Calculated properties

tetragonal AsBa5Sn2 (I4/mcm)
functional: r2SCAN
cell volume per atom: 41.0 Å3/atom

AlTeBr (C2/m)
functional: r²SCAN+rVV10
cell volume per atom: 33.2 Å3/atom

orthorhombic BiSbTi (Fmmm)
functional: r2SCAN
cell volume per atom: 22.9 Å3/atom

Na4Ac3ScS8 (R-3m)
functional: r²SCAN+rVV10
cell volume per atom: 25.2 Å3/atom

monoclinic Ni4PdSe8 (C2/m)
functional: r2SCAN
cell volume per atom: 18.9 Å3/atom

monoclinic C9H8N4 (P21)
functional: r²SCAN+rVV10
cell volume per atom: 9.4 Å3/atom
lab value: volume 9.84 Å³/atom (100 K, diffraction)

monoclinic Au3Ge2La (C2/m)
functional: r2SCAN
cell volume per atom: 20.8 Å3/atom

CaPdZnSn2 (I-4m2)
functional: r2SCAN
cell volume per atom: 22.8 Å3/atom

YPd2Ge (Pnma)
functional: r2SCAN
cell volume per atom: 18.2 Å3/atom

orthorhombic BaSe3Zr (Pnma)
functional: r²SCAN+rVV10
cell volume per atom: 27.3 Å3/atom

orthorhombic Ca2InPt2 (Immm)
functional: r2SCAN
cell volume per atom: 22.5 Å3/atom

tetragonal Cd2La2O2PSb (P4mm)
functional: r2SCAN
cell volume per atom: 21.5 Å3/atom

tetragonal CoMn2Ni (P4/mmm)
functional: r2SCAN
cell volume per atom: 12.0 Å3/atom

orthorhombic CoSe4Ta (Pmn21)
functional: r²SCAN+rVV10
cell volume per atom: 20.9 Å3/atom

FrNb(PO4)2 (C2/m)
functional: r2SCAN
cell volume per atom: 17.4 Å3/atom

tetragonal PdSbTi2 (P4/mmm)
functional: r2SCAN
cell volume per atom: 17.3 Å3/atom